{"formula": "In5N4As", "sg": "Imm2, #44", "xc": "PBE", "mean atomic volume [Å³ per atom]": 18.2}
{"formula": "2H-tungsten diselenide", "sg": "P63/mmc, #194", "case": "neutral Li in an interstitial position, under +1% of biaxial strain in the (0001) plane, 24-atom cell", "observed": "undoped WSe2 (2H, P63/mmc): band gap 1.2 eV", "xc": "PBE", "calculated widest band gap in the vicinity of the Fermi level [eV]": 0.787, "calculated HOMO-LUMO energy gap ΔE_HL [eV]": 0.000}
{"formula": "ordered GaTe0.75S0.25", "sg": "Cm, #8", "xc": "r2SCAN+D3(BJ)-ATM", "remark": "doubtful", "average electron effective mass [mₑ]": 0.26}
{"formula": "IrPdGe", "sg": "P4/nmm, #129", "case": "Pd-site Ni, 1 in 8", "xc": "PBEsol", "substitution energy [eV]": 0.69}
{"formula": "ordered InSb0.75As0.25", "sg": "P-43m, #215", "xc": "PBE", "InAs–InSb mixing energy (F-43m endmembers as reference) [meV atom⁻¹]": 14.82}
{"formula": "InAl2P2As", "sg": "Imm2, #44", "case": "(100) surface, 4.0 Å film", "xc": "PBEsol", "γ_surf [J m-2]": 0.67}
{"formula": "Na2WO4", "sg": "Fd-3m", "observed": "a = 9.13 Å (298 K, time-of-flight neutron powder diffraction)", "xc": "PBEsol", "mass density [g/cm³]": 5.141, "mean nearest-neighbour distance [Å]": 1.965, "lattice parameter a [Å]": 9.122, "average distance between W and its 4 nearest neighbours [Å]": 1.796}
{"formula": "Ge2SiC", "sg": "P3m1, #156", "case": "neutral Ge-site vacancy (next to 3 Ge and 1 Si), 32-atom cell, from the pure elements", "xc": "PBE+D3(BJ)", "remark": "doubtful: it includes the strain energy of another functional's geometry", "formation energy [eV]": -1.86}
{"formula": "TiNbMo2", "sg": "Imm2, #44", "case": "(010) surface, 8.8 Å film", "xc": "PBEsol", "mean nearest-neighbour distance [Å]": 2.618, "film thickness (nucleus to nucleus) [Å]": 6.574, "shortest interatomic contact [Å]": 2.580}
{"formula": "RhCuAl4", "sg": "I422, #97", "case": "neutral Rh-site vacancy, 24-atom cell, from the pure elements", "xc": "PBE", "formation energy [eV]": 2.71}
{"formula": "SnSi3Ge2C2", "sg": "Cm, #8", "xc": "GFN1-xTB (tight binding)", "mean atomic volume [Å³ per atom]": 17.0}
{"formula": "Fe3Co2Pt", "sg": "P2/m, #10", "xc": "r²SCAN", "DOS near E_F (about ±0.4 eV) [states/eV per atom]": 0.539, "spin polarization around the Fermi energy [%]": -53.24, "max. atomic spin moment m_s [μ_B]": 3.113}
{"formula": "NaLiNb2O6", "sg": "R3, #146", "case": "Nb-site Ti (site 1 of 2), 25% Ti", "xc": "LDA", "calculated widest band gap in the vicinity of the Fermi level [eV]": 2.883, "calculated HOMO-LUMO energy gap ΔE_HL [eV]": 0.000}
{"formula": "Na2PtC2", "sg": "P-3m1", "case": "(11-20) surface, 9.1 Å film", "xc": "LDA", "ionisation energy [eV]": 3.69}
{"formula": "NbMoW2Te8", "sg": "Pm, #6", "xc": "PBE+D3(BJ)", "enthalpy of formation [eV per atom]": -0.21}
{"formula": "Ta4WC5", "sg": "Immm, #71", "xc": "RPBE", "DOS near E_F (about ±0.4 eV) [states/eV per atom]": 0.354}